GGA-PBEsol run on Cd3SSe2 [I-4m2] finished: unit cell dimension a = 4.248 angstrom, c = 17.98 angstrom, D_calc = 5.395 g/cm³, mean nearest-neighbour (NN) spacing = 2.586 angstrom
r²SCAN run on InScN2 [#164] finished: unit cell dimension a = 3.249 angstrom, c = 15.84 angstrom, D_calc = 6.460 g/cm³, mean nearest-neighbour (NN) spacing = 2.285 angstrom
GGA-PBEsol run on hexagonal Gd2O3 finished: unit cell dimension a = 3.705 angstrom, c = 5.834 angstrom, D_calc = 8.677 g/cm³, mean nearest-neighbour (NN) spacing = 2.299 angstrom, shortest center-to-vertex distance in the O coordination polyhedron = 2.229 angstrom, maximum first-shell bond length around oxygen = 2.581 angstrom [measured: Gd2O3 (Ia-3): density 7.61 g/cm³]
PBE+D3(BJ) run on BiSbSeTe2 [#160], uniaxial strain ∥ [0001]: -2.4% finished: unit cell dimension a = 4.273 angstrom, c = 28.68 angstrom, D_calc = 7.303 g/cm³, mean nearest-neighbour (NN) spacing = 3.017 angstrom, shortest center-to-vertex distance in the Bi coordination polyhedron = 3.045 angstrom, maximum first-shell bond length around bismuth = 3.059 angstrom
GGA-PBEsol run on Zn2CdMgO4 [#156] finished: unit cell dimension a = 3.308 angstrom, c = 21.65 angstrom, D_calc = 5.367 g/cm³, mean nearest-neighbour (NN) spacing = 1.989 angstrom
GGA-PBEsol run on hcp Re [P63/mmc] finished: unit cell dimension a = 2.750 angstrom, c = 4.445 angstrom, D_calc = 21.24 g/cm³, mean nearest-neighbour (NN) spacing = 2.731 angstrom [measured: a = 2.76 Å (hexagonal), density 21 g/cm³ (hexagonal, 293.15 K)]
GGA-PBE run on Zn3SSeTe [#156], biaxial ε_∥ = +0.75%, (0001) plane finished: unit cell dimension a = 4.128 angstrom, c = 9.995 angstrom, D_calc = 4.895 g/cm³, mean nearest-neighbour (NN) spacing = 2.462 angstrom, shortest center-to-vertex distance in the Zn coordination polyhedron = 2.348 angstrom, maximum first-shell bond length around zinc = 2.661 angstrom
r²SCAN run on CdSiNSb [P3m1], at 1.5 GPa finished: unit cell dimension a = 3.854 angstrom, c = 6.468 angstrom, D_calc = 5.513 g/cm³, mean nearest-neighbour (NN) spacing = 2.066 angstrom, shortest center-to-vertex distance in the Sb coordination polyhedron = 2.563 angstrom, maximum first-shell bond length around antimony = 2.855 angstrom
PBE+D3(BJ) run on W3NbSe5Te3 [#8], biaxial ε_∥ = +1%, (100) plane finished: unit cell dimension a = 26.52 angstrom, lattice parameter b = 3.433 angstrom, c = 5.946 angstrom, D_calc = 8.952 g/cm³, mean nearest-neighbour (NN) spacing = 2.595 angstrom, shortest center-to-vertex distance in the Te coordination polyhedron = 2.716 angstrom
PBE+D3(BJ) run on WMoSe4 [P-6m2], -1.6% biaxial strain in the (0001) plane finished: unit cell dimension a = 3.227 angstrom, c = 12.84 angstrom, D_calc = 8.541 g/cm³, mean nearest-neighbour (NN) spacing = 2.523 angstrom, shortest center-to-vertex distance in the W coordination polyhedron = 2.527 angstrom, maximum first-shell bond length around tungsten = 2.527 angstrom
GGA-PBEsol run on CuNiCo [#8], uniaxial strain ∥ [010]: -2% finished: unit cell dimension a = 9.178 angstrom, lattice parameter b = 2.410 angstrom, c = 5.970 angstrom, D_calc = 9.435 g/cm³, mean nearest-neighbour (NN) spacing = 2.402 angstrom, shortest center-to-vertex distance in the Co coordination polyhedron = 2.386 angstrom
GGA-PBEsol run on LaB2C2 [P4/mbm], +1.5% uniaxial strain along [110] finished: unit cell dimension a = 5.411 angstrom, c = 3.901 angstrom, D_calc = 5.366 g/cm³, mean nearest-neighbour (NN) spacing = 1.793 angstrom, shortest center-to-vertex distance in the La coordination polyhedron = 2.804 angstrom, maximum first-shell bond length around lanthanum = 2.876 angstrom [measured: unstrained LaB2C2 (P4/mbm): a = 5.402, c = 3.959 Å (diffraction)]
r²SCAN run on Sc3YLu2O9 [#156], biaxial ε_∥ = +1.5%, (0001) plane finished: unit cell dimension a = 3.556 angstrom, c = 16.74 angstrom, D_calc = 6.503 g/cm³, mean nearest-neighbour (NN) spacing = 2.190 angstrom, shortest center-to-vertex distance in the Y coordination polyhedron = 2.171 angstrom, maximum first-shell bond length around yttrium = 2.171 angstrom
GGA-PBEsol run on Nb2Ta3C5 [#12], biaxial ε_∥ = +2%, (001) plane finished: unit cell dimension a = 10.64 angstrom, lattice parameter b = 3.204 angstrom, c = 7.651 angstrom, D_calc = 11.58 g/cm³, mean nearest-neighbour (NN) spacing = 2.215 angstrom, shortest center-to-vertex distance in the Ta coordination polyhedron = 2.205 angstrom
GGA-PBE run on MnO2 [P42nm] finished: unit cell dimension a = 4.452 angstrom, c = 2.883 angstrom, D_calc = 5.054 g/cm³, mean nearest-neighbour (NN) spacing = 1.877 angstrom [measured: MnO2 (pyrolusite, P42/mnm): density 5.233 g/cm³]
GGA-PBEsol run on Al4GaInN6 [#156] finished: unit cell dimension a = 3.186 angstrom, c = 15.56 angstrom, D_calc = 4.571 g/cm³, mean nearest-neighbour (NN) spacing = 1.914 angstrom, shortest center-to-vertex distance in the Al coordination polyhedron = 1.874 angstrom, maximum first-shell bond length around aluminum = 1.928 angstrom
GGA-PBEsol run on MnMg4O5 [#139], biaxial ε_∥ = +2%, (001) plane finished: unit cell dimension a = 3.054 angstrom, c = 21.09 angstrom, D_calc = 3.919 g/cm³, mean nearest-neighbour (NN) spacing = 2.090 angstrom, shortest center-to-vertex distance in the Mn coordination polyhedron = 2.160 angstrom, maximum first-shell bond length around manganese = 2.172 angstrom
rev-vdW-DF2 run on SnGeSSe [#6], biaxial ε_∥ = -2%, (001) plane finished: unit cell dimension a = 8.660 angstrom, lattice parameter b = 3.864 angstrom, c = 11.23 angstrom, D_calc = 5.346 g/cm³, mean nearest-neighbour (NN) spacing = 2.579 angstrom, shortest center-to-vertex distance in the Se coordination polyhedron = 2.584 angstrom
GGA-PBEsol run on Sn3Cu2Ni6Pd [#164], biaxial ε_∥ = -4.5%, (0001) plane finished: unit cell dimension a = 4.003 angstrom, c = 10.77 angstrom, D_calc = 10.46 g/cm³, mean nearest-neighbour (NN) spacing = 2.450 angstrom, shortest center-to-vertex distance in the Cu coordination polyhedron = 2.431 angstrom, maximum first-shell bond length around copper = 2.723 angstrom
GGA-PBEsol run on AlScY6N8 [#12], biaxial ε_∥ = +0.5%, (001) plane finished: unit cell dimension a = 21.95 angstrom, lattice parameter b = 3.357 angstrom, c = 5.798 angstrom, D_calc = 5.604 g/cm³, mean nearest-neighbour (NN) spacing = 2.345 angstrom, shortest center-to-vertex distance in the N coordination polyhedron = 2.242 angstrom
r²SCAN run on Sc5InN6 [C2/m] finished: unit cell dimension a = 14.00 angstrom, lattice parameter b = 3.212 angstrom, c = 6.399 angstrom, D_calc = 5.021 g/cm³, mean nearest-neighbour (NN) spacing = 2.238 angstrom, ∠(a, c) of the conventional cell = 103.2 °
r²SCAN run on anti-CdCl2-type Cs2O, biaxial ε_∥ = -1.2%, (0001) plane finished: unit cell dimension a = 4.138 angstrom, c = 20.57 angstrom, D_calc = 4.602 g/cm³, mean nearest-neighbour (NN) spacing = 2.838 angstrom, shortest center-to-vertex distance in the Cs coordination polyhedron = 2.838 angstrom, maximum first-shell bond length around cesium = 2.838 angstrom [measured: unstrained Cs2O (R-3m): a = 4.256, c = 18.99 Å (X-ray powder diffraction); unstrained Cs2O (hexagonal, R-3m): density 4.65 g/cm³ (298 K)]
r²SCAN run on AlGa3B2N6 [#8], at 10 GPa finished: unit cell dimension a = 10.98 angstrom, lattice parameter b = 2.935 angstrom, c = 6.922 angstrom, D_calc = 5.271 g/cm³, mean nearest-neighbour (NN) spacing = 1.682 angstrom, shortest center-to-vertex distance in the Al coordination polyhedron = 1.766 angstrom
GGA-PBE run on In2CO [#156] finished: unit cell dimension a = 3.697 angstrom, c = 5.736 angstrom, D_calc = 6.302 g/cm³, mean nearest-neighbour (NN) spacing = 2.208 angstrom
rev-vdW-DF2 run on Ge2SSe [#26] finished: unit cell dimension a = 3.786 angstrom, lattice parameter b = 4.352 angstrom, c = 10.78 angstrom, D_calc = 4.794 g/cm³, mean nearest-neighbour (NN) spacing = 2.487 angstrom, shortest center-to-vertex distance in the S coordination polyhedron = 2.435 angstrom
GGA-PBE run on CuAgO2 [#12], biaxial ε_∥ = -2%, (001) plane (remark: doubtful) finished: unit cell dimension a = 6.432 angstrom [measured: CuAgO2 (C2/m): a = 6.076, b = 2.809, c = 5.873 Å (neutron powder diffraction, on the paper's own axes)]
r²SCAN run on V2NbTa5C8 [#10], uniaxial strain ∥ [100]: +1% finished: unit cell dimension a = 6.287 angstrom, lattice parameter b = 3.115 angstrom, c = 8.785 angstrom, D_calc = 11.54 g/cm³, mean nearest-neighbour (NN) spacing = 2.185 angstrom, shortest center-to-vertex distance in the Nb coordination polyhedron = 2.205 angstrom
GGA-PBEsol run on NaFeO2 [P41212], started as P41212 (remark: not the ground state) finished: unit cell dimension a = 5.550 angstrom, c = 7.289 angstrom, D_calc = 3.279 g/cm³, mean nearest-neighbour (NN) spacing = 1.975 angstrom, minimum distance from Fe to any other atom = 1.872 angstrom [measured: a = 5.621, c = 7.365 Å (γ, 1273 K, neutron powder diffraction); NaFeO2 (phase not stated): density 4.05 g/cm³]
GGA-PBEsol run on Ni2GeSi [#31], biaxial ε_∥ = +1%, (010) plane finished: unit cell dimension a = 3.390 angstrom, lattice parameter b = 5.214 angstrom, c = 5.705 angstrom, D_calc = 7.182 g/cm³, mean nearest-neighbour (NN) spacing = 2.299 angstrom, shortest center-to-vertex distance in the Ni coordination polyhedron = 2.261 angstrom
GGA-PBEsol run on ZrAl2BaO6 [#155] finished: unit cell dimension a = 5.334 angstrom, c = 13.08 angstrom, D_calc = 5.850 g/cm³, mean nearest-neighbour (NN) spacing = 1.990 angstrom, shortest center-to-vertex distance in the Ba coordination polyhedron = 2.482 angstrom, maximum first-shell bond length around barium = 2.852 angstrom
PBE+U run on Sn3NiEu5 [#193] finished: unit cell dimension a = 9.955 angstrom, c = 6.729 angstrom
GGA-PBE run on rock-salt NaF [#225], biaxial ε_∥ = -1%, (111) plane finished: unit cell dimension a = 4.676 angstrom, D_calc = 2.728 g/cm³, mean nearest-neighbour (NN) spacing = 2.338 angstrom, shortest center-to-vertex distance in the Na coordination polyhedron = 2.338 angstrom, maximum first-shell bond length around sodium = 2.338 angstrom, out-of-plane strain ε_⊥ for the (111) orientation = 0.682 % [measured: unstrained NaF (cubic, Fm-3m): a = 4.62 Å; unstrained NaF (villiaumite, Fm-3m): density 2.78 g/cm³]